When SrFe<sub>2</sub>ZrO<sub>6</sub> (Imm2) (+1% (001) biaxial strain, out-of-plane dimension fixed) is calculated with GGA-PBEsol, the magnetic moment is 0.6 Bohr magnetons per atom.
We ran CHGNet 0.3.0 (machine-learned potential) on TiTa (Cmmm) (-2.4% [100] uniaxial strain) and found that its E<sub>strain</sub> is 1.232 meV/atom and its axial stress under uniaxial loading (tensile positive) is -1.044 GPa.
We ran LDA on CaZnO<sub>2</sub> (R-3m) (remark: doubtful) and found that its hole effective mass m<sub>h</sub>* harmonically averaged over directions is 0.902 m0.
We ran rigid-ion Morse (force field) on GeSi<sub>3</sub>O<sub>8</sub> (Cmmm) (under biaxial strain of -1.5% in the (010) plane) (remark: without LO-TO splitting) and found that its highest optical phonon frequency at Γ is 1049 cm-1.
When FePtNi2 (Pmma) (+2.4% uniaxial strain along [100]) is calculated with GGA-PBEsol, the lattice constant a is 5.361 Å, the length of lattice vector b is 3.493 Å, the c lattice constant is 5.156 Å, the volumetric mass density is 12.67 g/cm3, the average nearest-neighbor distance ⟨d<sub>NN</sub>⟩ is 2.461 Å and the min. Fe–1NN distance is 2.385 Å.
We ran PW91 on tetragonal PbTiO3 (P4mm) (+2.4% uniaxial strain along [100], other dimensions held) and found that its theoretical minimum direct band gap is 2.836 eV.
Experimentally, Li3Sb (phase not stated) has a density of 3.2 g/cm³ (290 K). When Li<sub>3</sub>Sb (P4/mmm) is calculated with GGA-PBEsol, the volumetric mass density is 3.303 g/cm3, the average nearest-neighbor distance ⟨d<sub>NN</sub>⟩ is 2.931 Å, the lattice constant a is 4.146 Å, the c lattice constant is 4.171 Å and the mean distance d<sub>avg</sub> of the 12 nearest atoms from the Li site is 2.937 Å.
When Ti2CuAl (P4/mmm) (+1% biaxial strain in the (001) plane, other dimensions held) is calculated with r²SCAN, the average DOS within approximately ±0.2 eV of the Fermi level is 0.949 states/eV per atom.
When thortveitite-type Mg<sub>2</sub>As<sub>2</sub>O<sub>7</sub> (C2/m) is calculated with HSE06@PBE, the theoretical minimum direct band gap is 4.928 eV.
We ran rigid-ion Morse (force field) on 6H-BaTiO<sub>3</sub> (-2% [0001] uniaxial strain) and found that its E<sub>strain</sub> is 4.811 meV/atom and its axial stress under uniaxial loading (tensile positive) is -5.805 GPa.
When YScAl2N4 (C2/m) is calculated with PBE0, the theoretical E<sub>gap</sub> is 2.6 eV.
When Mg<sub>2</sub>TiSiO<sub>6</sub> (Cm) is calculated with GGA-PBEsol (remark: without LO-TO splitting), the highest optical phonon frequency at Γ is 983 cm-1.
We ran SCAN on WMn (R-3m) (remark: not the ground state) and found that its average DOS within approximately ±0.2 eV of the Fermi level is 0.974 states/eV per atom, its mean Fermi velocity ⟨v<sub>F</sub>⟩ is 4.534 10⁵ m/s, its spin polarization near E<sub>F</sub> is -10.49 % and its highest spin moment of any atom is 2.415 Bohr magnetons.
We ran MACE-MPA-0+D3(BJ) (machine-learned potential) on GeSiN2O (Cc) (+2% uniaxial strain along [010], other dimensions held) and found that its E<sub>strain</sub> is 2.680 meV/atom and its axial stress under uniaxial loading (tensile positive) is 3.329 GPa.
Experimentally, GaN (P63mc) has a band gap of 3.4 eV (wurtzite, at Γ). When wurtzite GaN (P63mc) is calculated with WC, the theoretical minimum direct band gap is 1.804 eV.
We ran LDA on Ba<sub>2</sub>Ir<sub>2</sub>N<sub>3</sub>F<sub>3</sub> (Fmm2) (remark: doubtful: it includes the strain energy of another functional's geometry) and found that its formation energy from the elements is -1.4 eV per atom.
We ran r2SCAN+rVV10 on AlB<sub>2</sub>N<sub>3</sub> (C2/m) (1 GPa) and found that its volume is 10 Å³ per atom.
When Re2O4Cl5 (P1) (+1.5% biaxial strain in the (001) plane, other dimensions held) is calculated with r²SCAN, the highest spin moment of any atom is 0.783 Bohr magnetons.
When ScPb2NbO6 (Amm2) (-1.5% biaxial strain in the (100) plane) is calculated with GGA-PBE, the lattice constant a is 8.194 Å, the length of lattice vector b is 5.801 Å, the c lattice constant is 5.933 Å, the volumetric mass density is 7.634 g/cm3, the average nearest-neighbor distance ⟨d<sub>NN</sub>⟩ is 2.044 Å and the min. Sc–1NN distance is 2.018 Å.
When CaSnZr<sub>2</sub>O<sub>6</sub> (P4/mmm) is calculated with GGA-PBEsol (remark: doubtful), the hole effective mass m<sub>h</sub>* harmonically averaged over directions is 1.525 m0.
When W<sub>2</sub>MoCrN<sub>4</sub> (P3m1) (+2% (10-10) biaxial strain, out-of-plane dimension fixed) is calculated with GGA-PBE (remark: doubtful), the average DOS within approximately ±0.2 eV of the Fermi level is 0.495 states/eV per atom, the E<sub>strain</sub> is 19.81 meV/atom and the mean in-plane stress σ<sub>∥</sub> (positive = tensile) is 15.65 GPa.
We ran GGA-PBEsol on ScGa<sub>3</sub>O<sub>6</sub> (Cm) and found that its volume is 11 Å³ per atom.
In the lab, KNbO3 (P4mm) shows a volume of 12.98 Å³/atom (diffraction). We ran LDA on rhombohedral KNbO3 (R3m) and found that its volume is 12 Å³ per atom.
When B12PbSn (P4/mmm) is calculated with GGA-PBE, the lattice constant a is 4.211 Å, the c lattice constant is 8.422 Å, the volumetric mass density is 5.066 g/cm3, the average nearest-neighbor distance ⟨d<sub>NN</sub>⟩ is 1.905 Å, the min. B–1NN distance is 1.700 Å and the largest B–ligand distance in the first coordination shell is 1.773 Å.